Computed values

r²SCAN predicts that the tungsten manganese boride WMnB [Pnma] has an average Bader volume of W of 13.4 Å^3, an average Bader volume of Mn of 9.3 Å^3 and an average Bader volume of B of 9.2 Å^3.
r2SCAN+U predicts that the cesium cobalt molybdenum oxide Cs$_{2}$Co$_{2}$Mo$_{3}$O$_{12}$ [P2$_{1}$2$_{1}$2$_{1}$] has an energy above the hull (EAH) of 0.0 meV atom⁻¹ and a D$_{calc}$ of 4.47 g cm⁻³.
r2SCAN+rVV10 predicts that Cs3Cu2Cl5 [Pnma] has a V/N of 30.6 Å3/atom. Measurements on it find a volume of 31.67 Å³/atom (diffraction).
r2SCAN + SOC predicts that Ca1 O6 P2 [Cc] has a valence-band spin-splitting energy of 0.00 meV and a spin splitting Δ$_{CB}$ of 0.00 meV.
HSE06 predicts that Ga2 Ge2 O8 Sr1 [P2$_{1}$/c] has a calculated band gap of 5.15 eV.
r²SCAN gives the Sc-Ni-Sn compound Sc$_{3}$Ni$_{8}$Sn [R3m] a nearest-neighbour spacing d(Ni–Ni) of 2.40 Å, a first-neighbor distance r(Sc–Ni) of 2.79 Å and a first-neighbor distance r(Ni–Sn) of 2.81 Å.
r2SCAN+rVV10 predicts that the francium neptunium selenide FrNpSe$_{2}$ [P6$_{3}$/mmc] has a net magnetization of 0.00 μ_B/atom.
r²SCAN predicts that Cu2VO3(AsO4) [Cm] has a C11 of 36.9 GPa, a C12 of 36.1 GPa, a C13 of 55.9 GPa, a C22 of 200 GPa, a C23 of 103 GPa and a C33 of 179 GPa.
r2SCAN+rVV10 predicts that C$_{9}$H$_{10}$ [P2$_{1}$/c] has an energy above the hull (EAH) of 142 meV atom⁻¹, a cohesive energy per atom of 4.91 eV per atom and a D$_{calc}$ of 1.20 g cm⁻³.
r2SCAN + SOC gives BaSrLaBiO6 [P-1] a valence-band spin-splitting energy of 0.00 meV, an α (VB spin splitting) of 0.00 eV Å, a spin splitting Δ$_{CB}$ of 0.00 meV and a CB spin-splitting coefficient α of 0.00 eV Å.
r2SCAN+rVV10 predicts that C$_{18}$H$_{34}$MnN$_{4}$O$_{14}$ [P$\bar{1}$] has a ⟨μ$_{spin}$(Mn)⟩ including induced moments of 5 Bohr magnetons.
r²SCAN predicts that the nickel indium arsenide Ni$_{3}$InAs [Pbcm] has a Ni 3d electron count per atom (filled states) of 8.9, an occupied Ni 3d band center relative to the Fermi level of -2.04 eV, an In 5s electron count per atom (filled states) of 1.2, an occupied In 5s band center relative to the Fermi level of -6.13 eV, an In 5p electron count per atom (filled states) of 2.2 and an occupied In 5p band center relative to the Fermi level of -3.79 eV.